{"formula": "CdTaNi₂", "sg": "P4/mmm", "xc": "SevenNet-l3i5 (machine-learned potential)", "shear modulus (Hill average) [GPa]": 23.00, "Young's modulus (Hill average) [GPa]": 64.89, "elastic constant C11 [GPa]": 149.3, "elastic constant C12 [GPa]": 140.3, "elastic constant C13 [GPa]": 92.10, "elastic constant C33 [GPa]": 154.1}
{"formula": "Mg₃Y₂LuN₃O₃", "sg": "C2/m", "case": "on the lattice of Mg3LuSc2N3O3", "xc": "DFT (PBEsol)", "bulk modulus [GPa]": 255}
{"formula": "TiHfN2", "sg": "R-3m", "case": "at 8 GPa", "xc": "TM", "calculated band gap [eV]": 0.0}
{"formula": "Al₂MoO₆", "sg": "P-31m", "xc": "PET-OMat-S+D3(BJ) (machine-learned potential)", "remark": "without LO-TO splitting", "highest zone-center phonon [cm⁻¹]": 810}
{"formula": "C₄H₂₄Cl₂N₈NiO₈Se₄", "sg": "P-1", "case": "on the lattice of C4H24Cl2N8NiO8S4", "xc": "HSE06 hybrid DFT", "calculated band gap [eV]": 4.0}
{"formula": "ZrNi2Al5", "sg": "I4/mmm", "xc": "MACE-MPA-0 (machine-learned potential)", "volume [Å³ per atom]": 15}
{"formula": "WIrCu", "sg": "I4mm", "xc": "vdW-DF-cx", "density of states within about 0.2 eV of the Fermi level [states/eV per atom]": 0.679, "mean Fermi velocity [10⁵ m/s]": 2.866}
{"formula": "La₃CuZrS₇", "sg": "P6₃", "case": "+2.4% biaxial strain in the (10-10) plane", "xc": "HSE06 hybrid DFT", "lattice constant c [Å]": 6.830, "density [g/cm³]": 4.520, "mean distance to the nearest neighbour [Å]": 2.473, "shortest distance from Zr to its first shell of neighbours [Å]": 2.394, "longest distance from Zr to its first shell of neighbours [Å]": 2.487, "strain normal to the (10-10) plane [%]": -3.038}
{"formula": "RbVBr₆", "sg": "F-43m", "case": "+1.5% uniaxial strain along [001]", "xc": "vdW-DF-cx", "volume [Å³ per atom]": 32}
{"formula": "wurtzstannite Cu₂HgGeS₄", "experiment": "Cu2HgGeS4 (I-42m): volume 19.84 Å³/atom (diffraction)", "xc": "HSE06 hybrid DFT", "volume [Å³ per atom]": 20}
{"formula": "CsAs₄N₃O₆", "sg": "P6/mmm", "case": "+5.4% shear strain between [1-100] and [11-20]", "xc": "r2SCAN meta-GGA", "calculated band gap [eV]": 3.1}
{"formula": "Ta4Mo3W", "sg": "P4/mmm", "xc": "DFT (PBEsol)", "formation energy [eV per atom]": -0.2}
{"formula": "C₂₈H₁₄O₆", "sg": "P2₁/c", "experiment": "volume 10.24 Å³/atom (diffraction)", "xc": "PET-OMAD-S+D3(BJ) (machine-learned potential)", "volume [Å³ per atom]": 10}
{"formula": "ordered Hf₀.₅Zr₀.₅Si", "sg": "P4/mmm", "case": "+2% uniaxial strain along [100]", "xc": "r2SCAN meta-GGA", "remark": "without LO-TO splitting", "highest zone-center phonon [cm⁻¹]": 358}
{"formula": "Mg6Te5Se", "sg": "C2/m", "case": "-3.6% uniaxial strain along [010]", "xc": "HSE06 hybrid DFT", "calculated band gap [eV]": 0.9}
{"formula": "InGa4AlAs6", "sg": "Pmm2", "xc": "PET-MAD-S 1.6 (machine-learned potential)", "remark": "without LO-TO splitting", "highest zone-center phonon [cm⁻¹]": 380}
{"formula": "RbNbO₃", "sg": "P4mm", "experiment": "RbNbO3 (P-1): volume 17.24 Å³/atom (diffraction)", "xc": "rSCAN", "remark": "doubtful: it relaxed to a cell whose proportions differ from the given one's by over 8%", "volume [Å³ per atom]": 16}
{"formula": "La₂CoNiCu₂Si₄", "sg": "P4mm", "case": "+3% biaxial strain in the (110) plane", "xc": "LAK", "reflectance at 589 nm [%]": 45.72, "refractive index at 589 nm": 2.386, "extinction coefficient at 589 nm": 2.473, "refractive index at 193 nm": 1.750, "extinction coefficient at 193 nm": 2.132}
{"formula": "Sn5Pb4Si", "sg": "Cm", "xc": "HSE06 hybrid DFT", "density of states within about 0.2 eV of the Fermi level [states/eV per atom]": 0.099}
{"formula": "VBr₃", "case": "atomically thin sheet, on the lattice of VCl3", "xc": "HSE06 hybrid DFT", "remark": "doubtful: the cells may be in different spin or electronic states, so their differences needn't come from the stated change", "calculated band gap [eV]": 2.2}
{"formula": "YLu2Cu3", "sg": "P4/mmm", "xc": "SevenNet-l3i5 (machine-learned potential)", "bulk modulus [GPa]": 75}
{"formula": "WMoTe4", "sg": "Amm2", "xc": "r2SCAN meta-GGA", "remark": "doubtful: it includes the strain energy of another functional's geometry", "formation energy [eV per atom]": -0.2}
{"formula": "Ti3NbCoAl5", "sg": "P4mm", "case": "-3% uniaxial strain along [001]", "xc": "HSE06 hybrid DFT", "density of states within about 0.2 eV of the Fermi level [states/eV per atom]": 0.418}
{"formula": "YSc₂Pd₃", "sg": "P4/mmm", "case": "+1.6% biaxial strain in the (001) plane", "xc": "WC", "density of states within about 0.2 eV of the Fermi level [states/eV per atom]": 0.681}